Q: What does GGA-PBEsol give for LiO4Cl (space group I-42m)?
A: The calculated band gap is 5.95 eV.

Task: estimate the HSE06 result for cadmium silicon diphosphide chalcopyrite (+3.6% uniaxial strain along [110]).
Answer: calculated band gap 1.76 eV
Measurements on unstrained CdSiP2 (I-42d) find a band gap of 2.2 eV.

Task: estimate the WC result for lithium aluminum disulfide (LiAlS2) (space group I-42d).
Answer: calculated band gap 3.43 eV

Task: estimate the QSGW result for CaCu2SiS4 (space group I-42m) (+1.6% uniaxial strain along [100]).
Answer: calculated band gap 3.64 eV

Task: estimate the BEEF-vdW result for gallium germanium telluride (GaGeTe) (space group C2/m).
Answer: calculated band gap 0.00 eV

Q: What does r²SCAN give for D019 WCo3 (space group P63/mmc) (-3% biaxial strain in the (0001) plane, other dimensions held)?
A: The calculated band gap is 0.00 eV.

Q: What does GGA-PBEsol give for Sr2YAgF8 (space group I4/mmm)?
A: The calculated band gap is 3.23 eV.

Task: estimate the CAM-B3LYP result for zinc monoxide (ZnO).
Answer: calculated band gap 5.62 eV
In the lab, it shows a band gap of 3.3 eV (298 K).

Task: estimate the HSEsol result for RuRh4Ti5 (space group P4/mmm).
Answer: calculated band gap 0.00 eV

Task: estimate the r2SCAN+D3(BJ) result for K2HSeI (space group P21/m).
Answer: calculated band gap 3.67 eV

Task: estimate the optB88-vdW result for Sc3Ga2Al2N7 (space group R-3m) (on the lattice of Sc3In2Al2N7).
Answer: calculated band gap 0.56 eV

Q: What does DD-RSH-CAM give for HfTa2WO10 (space group P4mm) (+1.8% shear strain between [110] and [001])?
A: The calculated band gap is 4.41 eV.